{"formula": "ordered In2.5Al0.5NSb2", "sg": "Pm", "xc": "PBE+D3", "V/N [Å3/atom]": 26.8}
{"formula": "ordered Mg0.75Hg0.25F2", "sg": "P2/m", "xc": "DFT-PBE", "V/N [Å3/atom]": 13.1}
{"formula": "Ag1 Au1 Mg5 Zn5", "sg": "Pm", "xc": "DFT-PBEsol", "V/N [Å3/atom]": 17.7}
{"formula": "Al1 F5 Fe1", "sg": "Immm", "lab value": "volume = 11.71 Å³/atom (diffraction)", "xc": "DFT (LDA)", "V/N [Å3/atom]": 11.2}
{"formula": "Ge2 N4 Sn1", "sg": "P21/m", "xc": "DFT (LDA)", "V/N [Å3/atom]": 13.2}
{"formula": "C3 N2 Nb4", "sg": "C2/m", "xc": "DFT-PBEsol", "V/N [Å3/atom]": 11.6}
{"formula": "C3 Ge1 Si3 Sn1", "sg": "R3m", "xc": "SevenNet-0 (machine-learned potential)", "V/N [Å3/atom]": 14.1}
{"formula": "Co1 Mn1 Si1", "sg": "Pnma", "lab value": "volume = 12.27 Å³/atom (diffraction)", "xc": "DFT-PBEsol", "V/N [Å3/atom]": 11.4}
{"formula": "O6 Pb1 Sc2 Sn1", "sg": "R3", "xc": "DFT-r2SCAN", "V/N [Å3/atom]": 13.1}
{"formula": "ordered Hf0.5Zr0.5N", "sg": "I41/amd", "xc": "PET-OMat-S (machine-learned potential)", "V/N [Å3/atom]": 11.9}
{"formula": "Al2NP", "sg": "P3m1", "xc": "DFT-PBEsol", "V/N [Å3/atom]": 14.9}
{"formula": "Hg1 O8 S1 Se1 Zn1", "sg": "Pm", "xc": "DFT-PBEsol", "V/N [Å3/atom]": 12.5}